crystal  space group  system  functional  remark  result  lab value
NbWS2Se2  P3m1  -  GFN1-xTB (tight binding)  -  density of states within about 0.4 eV of the Fermi level 0.522 states/eV per atom; elastic constant C11 139.0 GPa; elastic constant C12 34.17 GPa; elastic constant C13 16.19 GPa; elastic constant C33 93.34 GPa; elastic constant C44 -2.91 GPa  -
titanium monosilicide(010) surface  Cmmm  4.2 Å film  PBEsol  -  work function 3.44 eV  -
silver(II) oxide  P42/mmc  Li at the Ag position, 6.25% Li  PBEsol  doubtful: the average over energy may be far from the value at the Fermi level itself, and can even change the other way  density of states within about 0.4 eV of the Fermi level 0.465 states/eV per atom  -
ZnCoTe2  P-4m2  under +3% of biaxial strain in the (001) plane  PBEsol  -  largest spin moment on one atom 1.667 μB  -
quartz-type beryllium fluoride  P3121  B at the Be position, 1 in 9  PBE  -  substitution energy 6.89 eV  -
tungsten mononitride(10-10) surface  P63mc  10.0 Å film  PBE  -  density of states within about 0.4 eV of the Fermi level 0.586 states/eV per atom  -
PtNi2  I4/mmm  (110) surface, 9.3 Å film  PBEsol  -  density of states within about 0.2 eV of the Fermi level 1.613 states/eV per atom; spin polarisation near the Fermi level -65.39 %; largest spin moment on one atom 0.740 μB  -
rhombohedral bismuth telluride  R-3m  -  HSE06  -  calculated smallest direct gap 0.785 eV  smallest direct gap = 0.18 eV
Au  Fm-3m  (110) surface, 10.1 Å film  r²SCAN+SOC  -  calculated band gap 0.00 eV  bulk Au (Fm-3m): band gap = 0 eV (a metal, no gap)
Re2PbO6  R-3m  -  PBE  -  density of states within about 0.4 eV of the Fermi level 0.411 states/eV per atom  -
Co3Zn2O8  P63mc  neutral Co vacancy, 26-atom cell, from the pure elements  PBEsol  -  defect formation energy 6.43 eV  -
SnPbSSe  Pmm2  neutral missing Pb atom, 32-atom cell, from the pure elements  r²SCAN+rVV10  doubtful: it includes the strain energy of another functional's geometry  defect formation energy 1.74 eV  -
Zr3Ti4N7  Immm  Sn substituting for Ti (site 2 of 2), 12.5% Sn  LDA  -  density of states within about 0.4 eV of the Fermi level 0.395 states/eV per atom  -
PtMoS3Se  Pm  sheet, 1 layer  SevenNet-l3i5 (machine-learned potential)  doubtful: it includes the strain energy of another functional's geometry  energy of formation -0.42 eV/atom  -
ZrGeTe(100) surface  P4/nmm  9.6 Å film  PBEsol  doubtful: it includes the strain energy of another functional's geometry  surface energy 1.35 J/m2  -
AgCdIn  Fmmm  (110) surface, 9.3 Å film  AM05  -  work function 3.99 eV  -